DFT results

compound & space group & system & functional & remark & result & experiment \\
\hline
cubic LiNiGa$_2$ & Fm$\bar{3}$m, #225 & $\mathrm{Cu_{Ni}}$ defect, 1 in 8 & r2SCAN & - & substitution energy 0.73 eV & - \\
VPt3 & Pm-3m & (111) surface, 4.5 Å film & PBEsol & - & work function 5.55 eV & - \\
SiO2 & Pna21 & (010) surface, 14.1 Å film & PBEsol & - & surface energy 2.03 J/m² & SiO2 (amorphous): mean surface energy = 0.259 J/m² (296 K, surface enthalpy, dried precipitated silica gel, heat of solution calorimetry) \\
trigonal ScCu$_2$InO$_4$ & P$\bar{3}$m1, #164 & - & LDA & - & bulk modulus 154 GPa & - \\
orthorhombic GeSi$_3$ & Cmcm, #63 & $\mathrm{P_{Si}}$ defect (next to 2 Ge and 2 Si), 16.7% P & r2SCAN & - & theoretical gap between filled and empty levels 0.000 eV & - \\
orthorhombic Pb$_2$HfTiO$_6$ & Pmm2, #25 & $\mathrm{Cl_{O}}$ defect (next to 1 Hf and 1 Ti), 8.33% Cl & PBE & - & lattice constant a 4.021 Å; lattice constant b 9.603 Å; lattice constant c 3.990 Å; mean distance from the doped site to its 2 nearest neighbours 2.717 Å; change in volume per atom 10.57 % & - \\
δ-AuSn & - & (10$\bar{1}$0) facet, 11.5 Å film & PBE & - & density of states within about 0.2 eV of the Fermi level 0.528 states/eV per atom & - \\
rhombohedral MgZnO$_2$ & R$\bar{3}$m, #166 & $\mathrm{Li_{Mg}}$ defect, 1 in 7 & PBE & doubtful: the moment doesn't fit the electron count, so bands are partly filled on this k-mesh & net spin moment of the cell 0.712 μB; largest spin moment on one atom 0.063 μB & - \\
H$_2$FeO$_2$ & - & $\mathrm{Co_{Fe}}$ defect in a sheet, 1 in 7 & PBEsol & doubtful: the moment doesn't fit the electron count, so bands are partly filled on this k-mesh & net spin moment of the cell 27.22 μB; largest spin moment on one atom 3.634 μB & - \\
Mn3Sn & P63/mmc & (0001) surface, 6.5 Å film & PBE & - & theoretical band gap 0.00 eV & bulk Mn3Sn (P63/mmc): band gap = 0 eV (a metal, no gap) \\
anatase-type ZrO2 & I41/amd & P substituting for O, 1 in 20 & PBEsol & - & net spin moment of the cell 1 μB; largest spin moment on one atom 0.367 μB & - \\
monoclinic Ga$_6$P$_5$As & C2, #5 & - & MACE-MPA-0 (machine-learned potential) & - & lowest optical phonon at the zone centre (negative if imaginary) 90.91 cm⁻¹ & - \\
trigonal Ta$_4$CN & P$\bar{3}$m1, #164 & - & vdW-DF-cx & - & density of states within about 0.4 eV of the Fermi level 0.351 states/eV per atom & - \\
pyrite-type palladium diantimonide & - & - & PBE & - & volume 23.6 Å³ per atom & volume = 22.45 Å³/atom (diffraction) \\
rhombohedral Ga$_5$AlAs$_6$ & R3, #146 & neutral $\mathrm{Ga_{Al}}$ defect, 48-atom cell, from the pure elements & PBE & - & defect formation energy 0.27 eV & - \\
pyrite-type palladium diselenide & - & (100) facet, 9.3 Å film & PBE & - & mean distance to the nearest neighbour 2.475 Å; distance between the film's outermost nuclei 7.868 Å; shortest distance between two atoms 2.402 Å & - \\
tetragonal Ga$_2$PSb & P$\bar{4}$m2, #115 & neutral $\mathrm{Ga_{Sb}}$ defect, under +1% of biaxial strain in the (001) plane, 32-atom cell & PBEsol & - & mean outward shift of the defect site's first shell of neighbours -0.141 Å; largest shift of a host atom 0.177 Å & - \\
rhombohedral Pb$_2$SeTe & R$\bar{3}$m, #166 & $\mathrm{Al_{Pb}}$ defect, 1 in 14 & PBEsol & doubtful & substitution energy 0.59 eV & - \\
monoclinic PtNiGe$_2$ & P2$_1$/m, #11 & (010) facet, 7.2 Å film & PBE & - & density of states within about 0.2 eV of the Fermi level 0.503 states/eV per atom & - \\
LiLaCdP2 & Pmmm & Ga substituting for Cd, 25% Ga & r2SCAN & - & density of states within about 0.4 eV of the Fermi level 0.256 states/eV per atom & - \\
tetragonal CsNaAu$_2$ & P4/mmm, #123 & (110) facet, 11.1 Å film & SevenNet-l3i5 (machine-learned potential) & - & surface energy 0.12 J/m² & - \\
trigonal Al$_3$PAs$_2$ & P3m1, #156 & neutral $\mathrm{Va_{As}}$ defect (site 2 of 2), 54-atom cell, from the pure elements & PET-OMat-S (machine-learned potential) & - & defect formation energy 3.59 eV & - \\
akimotoite (magnesium metasilicate) & R$\bar{3}$, #148 & (0001) facet, 9.1 Å film & PBEsol+D3 & - & ionization potential 4.95 eV & - \\
HfTiSiGeO8 & I-4m2 & - & MACE-MPA-0 (machine-learned potential) & - & volume 10.9 Å³ per atom & - \\
triclinic ScInGa$_2$Al$_4$O$_{12}$ & P1, #1 & - & PBEsol & - & hole mass (harmonic mean over directions) 4.410 m_e; energy of mixing from InGaAl2O6 and ScGaAl2O6 in the Cm structure 2.541 meV/atom & - \\
L12 TiZn$_3$ & Pm$\bar{3}$m, #221 & - & r2SCAN & - & theoretical band gap 0.00 eV & - \\
ZnO & F-43m & - & Tersoff (force field) & - & volume 11.8 Å³ per atom & ZnO (P63mc): volume = 11.90 Å³/atom (293 K, diffraction) \\
orthorhombic HfZrSi$_2$Se$_2$ & Imma, #74 & - & PBEsol & - & mean distance from Hf to its 9 nearest neighbours 2.792 Å & - \\
trigonal HfTi$_2$N$_3$ & P$\bar{3}$m1, #164 & (10$\bar{1}$0) facet, 7.9 Å film & PBEsol & - & surface energy 2.93 J/m² & - \\
Si3CO8 & C2 & - & r2SCAN & - & volume 11.5 Å³ per atom & - \\
hexagonal lithium zinc antimonide & P6$_3$mc, #186 & (10$\bar{1}$0) facet, 7.7 Å film & PBE & - & surface energy 0.72 J/m² & - \\
orthorhombic CdCoF$_4$ & Cmmm, #65 & (010) facet, 3.5 Å film & PBEsol & - & work function 5.13 eV & - \\